Within PBEsol, Cd4S3Se3Zn2 (No. 156) is found to have an a-axis lattice constant of 4.087 Å, a unit cell dimension c of 20.28 Å, a crystal density of 5.172 g cm⁻³ and a nearest-neighbor distance averaged over all atoms of 2.479 Å.

Within HSE06, cubic antiperovskite Ca3OSn is found to have an a-axis lattice constant of 4.828 Å, a crystal density of 3.763 g cm⁻³, a nearest-neighbor distance averaged over all atoms of 2.614 Å, a minimum distance from Sn to its nearest neighbors of 3.414 Å and a maximum distance from Sn to its first-shell neighbors of 3.414 Å. When it is measured, a = 4.83 Å (cubic antiperovskite).

B3NP2 (No. 44) (uniaxial [010] strain of -1.5%) was studied in r2SCAN, where its a-axis lattice constant equals 3.009 Å, its unit-cell parameter b equals 8.900 Å, its unit cell dimension c equals 4.260 Å, its crystal density equals 3.155 g cm⁻³, its nearest-neighbor distance averaged over all atoms equals 1.718 Å and its minimum distance from B to its nearest neighbors equals 1.573 Å.

ZnAlPSe (R3m) was studied in r2SCAN, where its a-axis lattice constant equals 3.921 Å, its unit cell dimension c equals 19.33 Å, its crystal density equals 3.917 g cm⁻³, its nearest-neighbor distance averaged over all atoms equals 2.369 Å, its minimum distance from Zn to its nearest neighbors equals 2.332 Å and its maximum distance from Zn to its first-shell neighbors equals 2.460 Å.

Cu2CdGeTe4 (I-42m) (at 1 GPa) was studied in r2SCAN, where its a-axis lattice constant equals 6.145 Å, its unit cell dimension c equals 11.92 Å, its crystal density equals 6.070 g cm⁻³, its nearest-neighbor distance averaged over all atoms equals 2.597 Å, its minimum distance from Cd to its nearest neighbors equals 2.822 Å and its maximum distance from Cd to its first-shell neighbors equals 2.822 Å. When Cu2CdGeTe4 (I-42m) at ambient pressure is measured, a = 6.13 Å. When Cu2CdGeTe4 (tetragonal, I-42m) at ambient pressure is measured, the density is 6.05 g/cm³.

Within r2SCAN, TiCoSi (P-62m) (-1.2% uniaxial strain along [11-20]) is found to have an a-axis lattice constant of 5.963 Å, a unit cell dimension c of 3.721 Å, a crystal density of 5.907 g cm⁻³, a nearest-neighbor distance averaged over all atoms of 2.387 Å, a minimum distance from Si to its nearest neighbors of 2.291 Å and a maximum distance from Si to its first-shell neighbors of 2.600 Å.

CuMgTiZn (No. 216) was studied in r2SCAN, where its a-axis lattice constant equals 6.222 Å, its crystal density equals 5.545 g cm⁻³, its nearest-neighbor distance averaged over all atoms equals 2.694 Å, its minimum distance from Zn to its nearest neighbors equals 2.694 Å and its maximum distance from Zn to its first-shell neighbors equals 2.694 Å.

LaCuSnS3 (P21/m) (-1% biaxial strain in the (001) plane) was studied in PBEsol, where its a-axis lattice constant equals 3.995 Å, its unit-cell parameter b equals 10.67 Å, its unit cell dimension c equals 6.656 Å, its crystal density equals 5.121 g cm⁻³, its nearest-neighbor distance averaged over all atoms equals 2.467 Å and its minimum distance from Cu to its nearest neighbors equals 2.309 Å.

Within r2SCAN, Ge2IrRu (No. 26) is found to have an a-axis lattice constant of 3.080 Å, a unit-cell parameter b of 6.561 Å, a unit cell dimension c of 5.894 Å, a crystal density of 12.23 g cm⁻³ and a nearest-neighbor distance averaged over all atoms of 2.484 Å.

BaIn2 (No. 74) (under biaxial strain of +1.5% in the (001) plane) was studied in r2SCAN, where its a-axis lattice constant equals 5.356 Å, its unit-cell parameter b equals 8.740 Å, its unit cell dimension c equals 8.509 Å, its crystal density equals 6.120 g cm⁻³, its nearest-neighbor distance averaged over all atoms equals 3.185 Å and its minimum distance from Ba to its nearest neighbors equals 3.575 Å.

Within r2SCAN, Cu2SnTe3 (No. 44) is found to have an a-axis lattice constant of 4.362 Å, a unit-cell parameter b of 12.98 Å, a unit cell dimension c of 6.081 Å, a crystal density of 6.061 g cm⁻³ and a nearest-neighbor distance averaged over all atoms of 2.610 Å. As measured, Cu2SnTe3 (Imm2) has a = 4.274, b = 12.833 Å (powder XRD, on the paper's own axes). As measured, Cu2SnTe3 (phase not stated) has a density of 6.31 g/cm³ (X-ray).

Al4As4CdSe (No. 160) was studied in r2SCAN, where its a-axis lattice constant equals 4.050 Å, its unit cell dimension c equals 50.36 Å, its crystal density equals 4.171 g cm⁻³ and its nearest-neighbor distance averaged over all atoms equals 2.465 Å.

Within r2SCAN, orthorhombic LaGaO3 (Pnma) (-0.75% biaxial strain in the (001) plane) is found to have an a-axis lattice constant of 5.460 Å, a unit-cell parameter b of 7.724 Å, a unit cell dimension c of 5.555 Å, a crystal density of 7.277 g cm⁻³, a nearest-neighbor distance averaged over all atoms of 2.060 Å and a minimum distance from Ga to its nearest neighbors of 1.971 Å. Measurements on LaGaO3 (Pnma) find a = 5.49, b = 7.771, c = 5.523 Å (diffraction, on the paper's own axes). Measurements on unstrained LaGaO3 (perovskite, Pnma) find a density of 7.208 g/cm³ (from unit-cell volume).

Sc3In2Al (P4/mmm) was studied in r2SCAN, where its a-axis lattice constant equals 3.181 Å, its unit cell dimension c equals 12.62 Å, its crystal density equals 5.091 g cm⁻³ and its nearest-neighbor distance averaged over all atoms equals 3.049 Å.

Within r2SCAN, BiCsN (No. 12) (under biaxial strain of -1% in the (010) plane) is found to have an a-axis lattice constant of 9.373 Å, a unit-cell parameter b of 5.531 Å, a unit cell dimension c of 9.062 Å, a crystal density of 5.260 g cm⁻³, a nearest-neighbor distance averaged over all atoms of 2.503 Å and a minimum distance from Cs to its nearest neighbors of 3.255 Å.

Within r2SCAN, 4H-ZnS (P63mc) (at 2.5 GPa) is found to have an a-axis lattice constant of 3.770 Å, a unit cell dimension c of 12.34 Å, a crystal density of 4.260 g cm⁻³, a nearest-neighbor distance averaged over all atoms of 2.310 Å, a minimum distance from S to its nearest neighbors of 2.309 Å and a maximum distance from S to its first-shell neighbors of 2.314 Å. In the lab, ZnS (4H, P63mc) at ambient pressure shows a = 3.81, c = 12.45 Å. In the lab, ZnS (wurtzite, P63mc) at ambient pressure shows a density of 4.1 g/cm³ (synthetic).

Within r2SCAN, TiV4W (F-43m) is found to have an a-axis lattice constant of 6.999 Å, a crystal density of 8.437 g cm⁻³ and a nearest-neighbor distance averaged over all atoms of 2.613 Å.

Na2InGaH4 (Amm2) was studied in r2SCAN, where its a-axis lattice constant equals 4.578 Å, its unit-cell parameter b equals 4.977 Å, its unit cell dimension c equals 11.33 Å, its crystal density equals 3.017 g cm⁻³, its nearest-neighbor distance averaged over all atoms equals 1.893 Å and its minimum distance from Na to its nearest neighbors equals 2.402 Å.

As2BGa (No. 156) (under biaxial strain of -1.2% in the (0001) plane) was studied in r2SCAN, where its a-axis lattice constant equals 3.632 Å, its unit cell dimension c equals 6.200 Å, its crystal density equals 5.401 g cm⁻³, its nearest-neighbor distance averaged over all atoms equals 2.175 Å, its minimum distance from B to its nearest neighbors equals 2.085 Å and its maximum distance from B to its first-shell neighbors equals 2.198 Å.

Within r2SCAN, AsZr2 (No. 139) is found to have an a-axis lattice constant of 3.943 Å, a unit cell dimension c of 15.22 Å, a crystal density of 7.223 g cm⁻³, a nearest-neighbor distance averaged over all atoms of 2.784 Å, a minimum distance from Zr to its nearest neighbors of 2.782 Å and a maximum distance from Zr to its first-shell neighbors of 2.881 Å.

Rh3Ga (Fmmm) was studied in r2SCAN, where its a-axis lattice constant equals 5.445 Å, its unit-cell parameter b equals 5.443 Å, its unit cell dimension c equals 7.418 Å, its crystal density equals 11.44 g cm⁻³, its nearest-neighbor distance averaged over all atoms equals 2.673 Å and its mean separation ⟨d⟩ between gallium and its 12 closest neighbors equals 2.689 Å.

Within r2SCAN, IrTi2V2 (No. 139) is found to have an a-axis lattice constant of 3.058 Å, a unit cell dimension c of 15.46 Å, a crystal density of 8.953 g cm⁻³ and a nearest-neighbor distance averaged over all atoms of 2.625 Å.

AgCu2Ir (No. 123) was studied in r2SCAN, where its a-axis lattice constant equals 2.723 Å, its unit cell dimension c equals 7.367 Å, its crystal density equals 12.99 g cm⁻³, its nearest-neighbor distance averaged over all atoms equals 2.634 Å, its minimum distance from Cu to its nearest neighbors equals 2.604 Å and its maximum distance from Cu to its first-shell neighbors equals 2.726 Å.

Ba2SrWO6 (C2/m) was studied in r2SCAN, where its a-axis lattice constant equals 10.44 Å, its unit-cell parameter b equals 6.035 Å, its unit cell dimension c equals 6.138 Å, its crystal density equals 6.731 g cm⁻³, its nearest-neighbor distance averaged over all atoms equals 2.131 Å and its lattice angle β of the conventional cell equals 125.0 deg.